EAM (force field) run on NiAg2Cu4 [I4mm] (remark: doubtful: it relaxed to a cell whose proportions differ from the given one's by over 8%; without LO-TO splitting) finished: highest Γ-point phonon frequency = 248 cm⁻¹
PET-OMAD-S (machine-learned potential) run on rock-salt PbSe, -2% (111) biaxial strain (remark: without LO-TO splitting) finished: highest Γ-point phonon frequency = 61 cm⁻¹; vs observed: unstrained PbSe (NaCl type, Fm-3m): zone-centre TO phonon = 44 cm⁻¹ (77 K)
SevenNet-l3i5 (machine-learned potential) run on BaSrIrO4 [I4mm] (remark: without LO-TO splitting) finished: highest Γ-point phonon frequency = 583 cm⁻¹
PBEsol run on rock-salt LiBr, applied [001]–[110] shear of +5.4% (remark: without LO-TO splitting) finished: highest Γ-point phonon frequency = 180 cm⁻¹; vs observed: LiBr (Fm-3m): highest zone-centre phonon = 170 cm⁻¹ (film, far-infrared transmission)
PET-OMAD-S (machine-learned potential) run on MoPbS4 [Cmmm] (remark: without LO-TO splitting) finished: highest Γ-point phonon frequency = 357 cm⁻¹
PBEsol run on CoNiAl2 [P4/mmm], +2.4% (100) biaxial strain (remark: without LO-TO splitting) finished: highest Γ-point phonon frequency = 362 cm⁻¹
PBEsol run on Li2TaSbO6 [R3] (remark: without LO-TO splitting) finished: highest Γ-point phonon frequency = 841 cm⁻¹
PET-MAD-S 1.6+D3(BJ) (machine-learned potential) run on H4ScNF4 [I4/mcm] (remark: without LO-TO splitting) finished: highest Γ-point phonon frequency = 3444 cm⁻¹
PBE run on K2HgTiTe4 [I-42m], -1.5% (001) biaxial strain (remark: without LO-TO splitting) finished: highest Γ-point phonon frequency = 253 cm⁻¹
MACE-MPA-0+D3(BJ) (machine-learned potential) run on HfNiGe [F-43m] (remark: without LO-TO splitting) finished: highest Γ-point phonon frequency = 232 cm⁻¹
PET-OMat-S (machine-learned potential) run on thortveitite-type Mg2As2O7 [C2/m] (remark: without LO-TO splitting) finished: highest Γ-point phonon frequency = 948 cm⁻¹; vs observed: highest zone-centre phonon = 1006 cm⁻¹ (powder, highest infrared absorption maximum)
PBEsol run on HfZrN2 [P4/mmm], +3% (001) biaxial strain (remark: without LO-TO splitting) finished: highest Γ-point phonon frequency = 532 cm⁻¹